When Zn$_2$HgMg$_2$Te$_5$ [I$\bar{4}$m2] is calculated with PET-OMat-S+D3(BJ) (machine-learned potential), the V/N is 31 Å^3/atom.

When Fe$_4$NbHf$_3$ [P4/mmm] is calculated with SevenNet-l3i5 (machine-learned potential), the minimum optical phonon frequency ω$_{min}$ at the Γ point (imaginary modes negative) is 42.82 cm-1.

When Al$_2$PdFe [P4/mmm] (in the FeNiAl$_2$ lattice) is calculated with DFT-r2SCAN (remark: without LO-TO splitting), the maximum zone-center phonon frequency (no LO-TO splitting) is 516 cm-1.

When CoMoV$_3$Ti$_3$ [Fmmm] is calculated with DFT-r2SCAN, the density of states N(E) averaged over approximately E$_F$ ± 0.4 eV is 1.137 states/eV per atom and the ΔE relative to the R$\bar{3}$ configuration is 10.70 meV per atom.

We ran BLYP on Hf$_2$Ga$_2$O$_7$ [C2/m] and found that its m$_e$* is 0.45 mₑ.

When 2H-TaLiS$_2$ (-1.5% axial strain along [1$\bar{1}$00] at fixed cross-section) is calculated with DFT-r2SCAN (remark: doubtful), the m$_e$* is 0.48 mₑ.

When CsCl-type strontium telluride (external pressure of 3 GPa) is calculated with TPSS, the direction-averaged hole mass m$_h$ (harmonic mean) is 0.252 mₑ and the median of the optical transition energies is 4.380 eV.

When 2H-CuYO$_2$ ((10$\bar{1}$0) in-plane biaxial strain of -2.4%) is calculated with DFT (LDA), the m$_e$* is 0.74 mₑ.

When Cs$_3$SeO$_4$F [I4/mcm] is calculated with vdW-DF-cx, the theoretical band-gap energy is 3.5 eV.

When Pd$_2$PuSi$_2$ [I4/mmm] ((110) plane strained biaxially by +2.4%, remaining dimensions unchanged) is calculated with DFT-r2SCAN, the density of states N(E) averaged over approximately E$_F$ ± 0.4 eV is 0.991 states/eV per atom and the largest atomic spin magnetic moment is 5.050 μ_B.

When AlBSb$_2$ [R3m] ((10$\bar{1}$0) in-plane biaxial strain of +1.5%) is calculated with DFT-PBEsol, the density of states N(E) averaged over approximately E$_F$ ± 0.2 eV is 0.067 states/eV per atom, the total energy per atom referenced to zero strain is 4.895 meV per atom and the mean in-plane stress σ$_∥$ (positive = tensile) is 2.192 GPa.

We ran DFT (LDA) on PdVTa [P4mm] (external pressure of 3 GPa) and found that its density of states N(E) averaged over approximately E$_F$ ± 0.2 eV is 0.898 states/eV per atom.

When RbCuInF6 [P312] is calculated with HSEsol, the net magnetic moment μ is 0.1 μB per atom.

When TiAu4 [I4/m] (+3% uniaxial strain along [110]) is calculated with EAM (force field), the V/N is 17 Å^3/atom.

We ran DFT-HSE06 on LuSr$_2$O$_3$F [P4/nmm] and found that its density ρ is 5.952 g/cm^3, its average distance from each atom to its closest neighbor is 2.242 Å, its cell parameter a is 4.245 Å, its unit-cell edge length c is 12.92 Å and its average nearest-neighbor distance at the 5-coordinate Lu site is 2.141 Å.

We ran PBEsol+SOC on TlAs$_2$ [P6/mmm] and found that its density of states N(E) averaged over approximately E$_F$ ± 0.2 eV is 0.458 states/eV per atom and its ⟨v$_F$⟩ is 9.607 10⁵ m/s.

When GaSe$_2$ [P1] (+1.6% [100] uniaxial strain) is calculated with DFT-r2SCAN, the direction-averaged hole mass m$_h$ (harmonic mean) is 1.557 mₑ, the total energy per atom referenced to zero strain is 1.474 meV per atom and the uniaxial stress σ (positive in tension) is 1.171 GPa.

When HfTiN$_2$ [R$\bar{3}$m] (external pressure of 6 GPa) is calculated with DFT-r2SCAN, the V/N is 10 Å^3/atom.

We ran N12 on NbW$_5$Ta$_6$ [Immm] and found that its density of states N(E) averaged over approximately E$_F$ ± 0.4 eV is 0.893 states/eV per atom.

We ran mTASK on B$_2$PN [Amm2] and found that its m$_e$* is 0.40 mₑ.

We ran DFT-r2SCAN on CuIr$_3$N [Pm$\bar{3}$m] and found that its density of states N(E) averaged over approximately E$_F$ ± 0.2 eV is 0.619 states/eV per atom, its G$_H$ is 83.18 GPa, its Hill-averaged Young's modulus is 227.1 GPa, its elastic stiffness c11 is 436.8 GPa, its elastic stiffness c12 is 201.8 GPa and its elastic stiffness c44 is 65.81 GPa.

When Cu3Au-type Pt$_3$Ti (+0.5% [001] uniaxial strain) is calculated with rMS-RPBEl, the V/N is 15 Å^3/atom. Experiment gives unstrained Pt3Ti (Pm-3m) a volume of 14.80 Å³/atom (diffraction).

We ran DFT-PBEsol on VCrP [P-31m] and found that its V/N is 14 Å^3/atom.

When Pd$_7$Cr$_3$ [C2/m] (AFM stacking of FM (010) layers) is calculated with DFT-r2SCAN, the density ρ is 10.14 g/cm^3 and the average distance from each atom to its closest neighbor is 2.701 Å.